{"formula": "In-substituted wurtzite AlN (25% cation-site substitution)", "case": "stress-free, Al36In12N48 SQS supercell, one configuration", "xc": "hybrid DFT (HSE06)", "remark": "not checked against measurements", "lattice constant a [Å]": 3.208, "lattice constant c [Å]": 5.156}
{"formula": "(Zn, Si)-codoped Al0.75Sc0.25N in the rocksalt structure (8.33% and 8.33% of cation sites, respectively)", "case": "stress-free, Al28Sc12Si4Zn4N48 SQS supercell, one configuration", "xc": "DFT (LDA)", "remark": "not checked against measurements", "lattice constant a [Å]": 4.144}
{"formula": "vacancy-compensated Ba-doped Pca2₁ Hf0.5Zr0.5O2, Ba on 3.12% of cation sites and vacancies on 1.56% of O sites", "case": "(001) film, εxx = εyy = +1%, single SQS cell (Zr16Hf15BaO63)", "xc": "r2SCAN+rVV10", "remark": "not checked against measurements", "lattice constant a [Å]": 5.325, "lattice constant b [Å]": 5.093, "lattice constant c [Å]": 5.060}
{"formula": "wurtzite AlN with B on 8.33% of the cation sites and La on 8.33% of the cation sites", "case": "stress-free, one quasi-random Al40B4La4N48 cell", "xc": "DFT (LDA)", "remark": "not checked against measurements", "lattice constant a [Å]": 3.145, "lattice constant c [Å]": 4.946}
{"formula": "Hf0.5Zr0.5O2 (Pca2₁) doped with Ce at 12.5% of the cation sublattice", "case": "(001) film, εxx = εyy = +2%, single SQS cell (Hf14Zr14Ce4O64)", "xc": "DFT (r2SCAN)", "remark": "not checked against measurements", "lattice constant a [Å]": 5.411, "lattice constant b [Å]": 5.207, "lattice constant c [Å]": 5.080}
{"formula": "wurtzite AlN with Cr on 25% of the cation sites", "case": "stress-free, one quasi-random Al36Cr12N48 cell", "xc": "DFT (r2SCAN)", "remark": "not checked against measurements", "lattice constant a [Å]": 3.160, "lattice constant c [Å]": 4.933}
{"formula": "polar Pca2₁ HfO2 with cation-site fractions of 3.12% La and 3.12% Nb", "case": "stress-free, Hf30LaNbO64 SQS supercell, one configuration", "xc": "DFT-PBEsol", "remark": "not checked against measurements", "lattice constant a [Å]": 5.242, "lattice constant b [Å]": 5.036, "lattice constant c [Å]": 5.060}
{"formula": "rock-salt LaSe", "xc": "RPBE", "remark": "without dispersion, so weakly bound layers or chains may lie too far apart", "lattice constant a [Å]": 6.160, "experimental value": "a = 6.06 Å (rock-salt)"}
{"formula": "cubic Lu3Ni6Si2", "sg": "No. 229", "xc": "DFT (r2SCAN)", "lattice constant a [Å]": 8.591, "experimental value": "a = 8.659 Å"}
{"formula": "vacancy-compensated Y-doped Pca2₁ Hf0.5Zr0.5O2, Y on 12.5% of cation sites and vacancies on 3.12% of O sites", "case": "(001) film, εxx = εyy = 0%, single SQS cell (Hf14Zr14Y4O62)", "xc": "DFT (r2SCAN)", "remark": "not checked against measurements", "lattice constant a [Å]": 5.273, "lattice constant b [Å]": 5.090, "lattice constant c [Å]": 5.141}
{"formula": "layered hexagonal (held flat) Al0.67Sc0.33N with Y on 4.17% of the cation sites", "case": "stress-free, one quasi-random Al30Sc16Y2N48 cell", "xc": "DFT (LDA)", "remark": "not checked against measurements", "lattice constant a [Å]": 3.433, "lattice constant c [Å]": 4.279}
{"formula": "Lu-substituted wurtzite GaN (8.33% cation-site substitution)", "case": "stress-free, Ga44Lu4N48 SQS supercell, one configuration", "xc": "DFT-PBEsol", "remark": "not checked against measurements", "lattice constant a [Å]": 3.226, "lattice constant c [Å]": 5.214}
{"formula": "B-substituted GaN in the layered hexagonal phase, kept flat, with B at 8.33% cation-site occupancy", "case": "lattice-matched in plane to wurtzite (0001), biaxially strained by +1%, one SQS supercell (Ga44B4N48)", "xc": "DFT (LDA)", "remark": "not checked against measurements", "lattice constant a [Å]": 3.132, "lattice constant c [Å]": 5.043}
{"formula": "Y-substituted Ga0.75Sc0.25N in the layered hexagonal phase, kept flat, with Y at 16.7% cation-site occupancy", "case": "stress-free, Ga28Sc12Y8N48 SQS supercell, one configuration", "xc": "DFT (r2SCAN)", "remark": "not checked against measurements", "lattice constant a [Å]": 3.534, "lattice constant c [Å]": 4.668}
{"formula": "θ-CuAl2", "sg": "No. 140", "xc": "RPBE", "lattice constant a [Å]": 6.1073, "lattice constant c [Å]": 4.9126, "experimental value": "a = 6.07, c = 4.87 Å (θ)"}
{"formula": "wurtzite AlN co-doped with Mg (16.7% of cation sites) and Ti (16.7% of cation sites)", "case": "stress-free, Al32Mg8Ti8N48 SQS supercell, one configuration", "xc": "r2SCAN+rVV10", "remark": "not checked against measurements", "lattice constant a [Å]": 3.186, "lattice constant c [Å]": 5.005}
{"formula": "vacancy-compensated Mg-doped Pca2₁ HfO2, Mg on 3.12% of cation sites and vacancies on 1.56% of O sites", "case": "(111) film, εxx = εyy = -1%, single SQS cell (Hf31MgO63)", "xc": "DFT-PBEsol", "remark": "not checked against measurements", "lattice constant a [Å]": 5.199, "lattice constant b [Å]": 5.004, "lattice constant c [Å]": 5.035}
{"formula": "rutile-type TiO2 with 7 Ge substituted for Ti per 8 formula units", "case": "one quasi-random cell, stress-free, space group Immm, the ideal rutile cell's axes a ≤ b", "xc": "r2SCAN+rVV10", "remark": "not checked against measurements", "lattice constant a [Å]": 4.428, "lattice constant b [Å]": 4.428, "lattice constant c [Å]": 2.887, "volume per formula unit [Å³]": 28.30, "largest deviation of a cell angle from 90° [degrees]": 0.2}
{"formula": "hexagonal wurtzite Zn0.67Mg0.33O with 2.08% anion-site S doping", "case": "stress-free, Zn32Mg16O47S SQS supercell, one configuration", "xc": "hybrid DFT (HSE06)", "remark": "not checked against measurements", "lattice constant a [Å]": 3.267, "lattice constant c [Å]": 5.201}
{"formula": "Y-doped rutile TiO2 with 2 Y replacing Ti and 1 O vacancy per 16 formula units", "case": "most stable of the configurations tested, unstressed P1 structure, axes as in ideal rutile with a ≤ b", "xc": "r2SCAN+rVV10", "remark": "not checked against measurements; the rutile cell is partly reconstructed; the rutile cell can't hold a distortion that may lower it", "lattice constant a [Å]": 4.633, "lattice constant b [Å]": 4.659, "lattice constant c [Å]": 3.047, "volume per formula unit [Å³]": 32.84, "largest deviation of a cell angle from 90° [degrees]": 2.9}
{"formula": "vacancy-compensated Mn-doped Pca2₁ Hf0.5Zr0.5O2, Mn on 3.12% of cation sites and vacancies on 1.56% of O sites", "case": "stress-free, Zr16Hf15MnO63 SQS supercell, one configuration", "xc": "DFT-PBEsol", "remark": "not checked against measurements", "lattice constant a [Å]": 5.237, "lattice constant b [Å]": 5.032, "lattice constant c [Å]": 5.069}
{"formula": "layered Al-doped Pca2₁ HfO2, Al on 12.5% of cation sites filling adjacent cation planes ⊥ b in turn, with compensating vacancies on 3.12% of O sites", "case": "unstrained Hf28Al4O62 supercell", "xc": "hybrid DFT (HSE06)", "remark": "not checked against measurements", "lattice constant a [Å]": 5.229, "lattice constant b [Å]": 4.974, "lattice constant c [Å]": 5.056}
{"formula": "perovskite-structured LaLuO3", "case": "pseudomorphic (001) layer, equibiaxial strain -2%, crystal symmetry P21/m, pseudocubic axis convention a ≤ b", "xc": "DFT (LDA)", "remark": "not checked against measurements", "lattice constant a [Å]": 4.022, "lattice constant b [Å]": 4.022, "lattice constant c [Å]": 4.180, "volume per formula unit [Å³]": 67.60, "mean bond angle at the anions that join octahedra [degrees]": 142.5, "largest deviation of a cell angle from 90° [degrees]": 1.7}
{"formula": "perovskite-structured SrTiO3", "case": "(001) epilayer on LaNiO3 with no strain relaxation, I4cm structure, pseudocubic coordinates with a ≤ b", "xc": "r2SCAN+rVV10", "remark": "not checked against measurements", "lattice constant a [Å]": 3.806, "lattice constant b [Å]": 3.806, "lattice constant c [Å]": 4.002, "volume per formula unit [Å³]": 57.96, "mean bond angle at the anions that join octahedra [degrees]": 169.2}
{"formula": "rutile TiO2 with 4 Te for Ti in 8 formula units", "case": "one quasi-random cell, stress-free, space group P1, the ideal rutile cell's axes a ≤ b", "xc": "DFT (LDA)", "remark": "not checked against measurements; functionals give different forms of the rutile cell", "lattice constant a [Å]": 4.750, "lattice constant b [Å]": 4.771, "lattice constant c [Å]": 3.209, "volume per formula unit [Å³]": 36.30, "largest deviation of a cell angle from 90° [degrees]": 2.2}
{"formula": "Ga-doped rutile TiO2 with 2 Ga replacing Ti and 1 O vacancy per 8 formula units", "case": "(110) film with in-plane lattice fixed to RuO2, most favorable arrangement found, P1 symmetry, a ≤ b in the ideal rutile frame", "xc": "r2SCAN+rVV10", "remark": "not checked against measurements; for one orientation of the dopants", "lattice constant a [Å]": 4.485, "lattice constant b [Å]": 4.497, "lattice constant c [Å]": 3.106, "volume per formula unit [Å³]": 31.30, "largest deviation of a cell angle from 90° [degrees]": 2.4}
{"formula": "cubic LuTl3", "sg": "No. 221", "xc": "RPBE", "lattice constant a [Å]": 4.839, "experimental value": "a = 4.653 Å (diffraction)"}
{"formula": "Mg-substituted ZnO in the rocksalt structure (Mg cation-site fraction 66.7%)", "case": "stress-free, Mg32Zn16O48 SQS supercell, one configuration", "xc": "r2SCAN+rVV10", "remark": "not checked against measurements", "lattice constant a [Å]": 4.216}
{"formula": "polar Pca2₁ HfO2 with cation-site fractions of 6.25% Al and 6.25% Ta", "case": "(001) film, εxx = εyy = -2%, single SQS cell (Hf28Al2Ta2O64)", "xc": "DFT (r2SCAN)", "remark": "not checked against measurements", "lattice constant a [Å]": 5.151, "lattice constant b [Å]": 4.891, "lattice constant c [Å]": 5.099}
{"formula": "wurtzite Al0.75Sc0.25N doped with Ca on 6.25% of cation sites and charge-compensated by vacancies on 2.08% of the N sites", "case": "stress-free, Al33Sc12Ca3N47 SQS supercell, one configuration", "xc": "DFT-PBEsol", "remark": "not checked against measurements", "lattice constant a [Å]": 3.284, "lattice constant c [Å]": 4.945}
{"formula": "(11-20) 180° domain wall in wurtzite Al0.583In0.417N", "case": "a-plane (armchair) inversion domain boundary, one random occupation of 240 lattice sites", "xc": "r2SCAN+rVV10", "lattice constant a (of a single domain) [Å]": 3.277, "lattice constant c (of a single domain) [Å]": 5.288}
{"formula": "polar Pca2₁ ZrO2 with cation-site Ta and anion-site N fractions of 6.25% and 3.12% respectively", "case": "stress-free, Zr30Ta2O62N2 SQS supercell, one configuration", "xc": "DFT (LDA)", "remark": "not checked against measurements", "lattice constant a [Å]": 5.208, "lattice constant b [Å]": 5.005, "lattice constant c [Å]": 5.028}